First-principles data

YZn (Pm-3m), keeping the LaZn lattice by r2SCAN meta-GGA => N(E) within ~0.2 eV of EF 0.885 states/eV per atom, Fermi velocity averaged over the Fermi surface 4.306 10⁵ m/s
WMoS4, freestanding sheet by r2SCAN meta-GGA => hole conductivity effective mass (directional harmonic mean) 2.426 mₑ
Ba2ZrSnO6 (Fm-3m), [111] axis strained by +1.5%, remaining dimensions unchanged by DFT (PBE) => electron effective mass m* 0.45 mₑ
AlB3N4 (Pm), sheared by +3.6% between the [100] and [010] axes by PBE0@PBE => calculated Eg 4.92 eV
VCoSi (F-43m), -1% biaxial strain in the (001) plane by GW (G₀W₀@PBEsol) => calculated Eg 0.77 eV
BiAuH2F2 (R3m) by PBE+D3(BJ) (remark: doubtful) => crystal density 8.092 g/cm^3, mean distance to the closest neighbouring atom 2.134 Å
B2 CoFe (Pm-3m), +1% axial strain in the [111] direction by WC => N(E) within ~0.2 eV of EF 0.757 states/eV per atom, Fermi velocity averaged over the Fermi surface 3.748 10⁵ m/s, near-EF spin polarization -58.57 %, highest spin magnetic moment among all atomic sites 2.732 Bohr magnetons [measured: unstrained CoFe (ordered CsCl type, Pm-3m): ordered moment 3.05 μB (for Fe, approximate)]
GaN by GW (G₀W₀@PBEsol) => calculated Eg 2.85 eV [measured: band gap 3.4 eV (2H)]
Mg2CdZnO4 (C2) by MACE-MPA-0 (machine-learned potential) => bulk modulus 143 GPa
cubic Rb2SiF6 by DFT (PBE) => static dielectric constant ε0 5.9
Ga2NAs (P-4m2), sheared by +1.5% between the [001] and [110] axes by PBE+D4 => calculated Eg 0.00 eV
Ge4Se3Te (Pm), -3.6% biaxial strain parallel to (001) by r2SCAN+rVV10 => d_max from Te to its first coordination shell 2.797 Å, strain along the (001) plane normal 1.709 %
Li2SrNb2O7 (I4/mmm), +1.5% uniaxial strain along [001] by DFT-LDA => hole conductivity effective mass (directional harmonic mean) 1.691 mₑ
Ba2Hf2N3F3 (P4mm) by PET-MAD-S 1.6 (machine-learned potential) (remark: doubtful: it relaxed to a cell whose proportions differ from the given one's by over 8%) => atomic volume 16.3 Å^3/atom
H2HgGeO4 (Pmc21) by DFT (PBEsol) => calculated smallest direct gap 0.413 eV
Pb2HfZrO6 (R3m), +1.2% biaxial strain in the (11-20) plane by DFT (PBE) (remark: doubtful) => hole conductivity effective mass (directional harmonic mean) 1.008 mₑ
Fe2Co3Ni3 (R-3m) by PW91 (remark: doubtful: it includes the strain energy of another functional's geometry) => formation enthalpy 0.06 eV/atom
lonsdaleite Si by DFT (PBE) => atomic volume 20.4 Å^3/atom [measured: Si (Fd-3m): volume 20.02 Å³/atom (298 K, diffraction)]
MoW (P3m1) by PET-OMAD-S (machine-learned potential) => formation enthalpy 0.43 eV/atom
α-GeSe (Pnma) by rev-vdW-DF2 => bulk modulus 29 GPa [measured: bulk modulus 37.9 GPa]
AuAg7 (Pmm2) by DFT (PBEsol) => formation enthalpy -0.01 eV/atom
Na2TaNbO6 (Fm-3m) by WC => atomic volume 12.3 Å^3/atom
Ti2NBr (P-6m2) by DFT (PBEsol) (remark: without LO-TO splitting) => highest optical phonon frequency at Γ 442 cm^-1
CsCl-type NiTi by AM05 (remark: doubtful: it includes the strain energy of another functional's geometry) => ΔE relative to P21/m 46.05 meV atom⁻¹
AgIn (R-3m), (0001) plane strained biaxially by +3%, remaining dimensions unchanged by DFT (PBEsol) (remark: doubtful) => ΔE vs. the undeformed cell 15.49 meV atom⁻¹
Pb3ZrTi2O9 (P4mm) by PBE0 => calculated smallest direct gap 4.611 eV
VSn2NbTe8 (P2/m) by LAK => net magnetic moment μ 0.18 μB per atom
In6Ga2Te3Se5 (Pm), -2% biaxial strain in the (001) plane by r2SCAN+D3(BJ) => d_max from Ga to its first coordination shell 2.639 Å, strain along the (001) plane normal 1.388 %
InHgO (P4/mmm) by SevenNet-l3i5 (machine-learned potential) (remark: doubtful: it relaxed to a cell whose proportions differ from the given one's by over 8%) => bulk modulus 84 GPa
MnFeGa2F10 (C2/m) by DFT (PBE) => bulk modulus 88 GPa
LaLuGa2O6 (P4/mmm) by DFT (PBEsol) => atomic volume 11.3 Å^3/atom
W2SiGe3 (Cm) by PET-OMat-S (machine-learned potential) (remark: without LO-TO splitting) => highest optical phonon frequency at Γ 416 cm^-1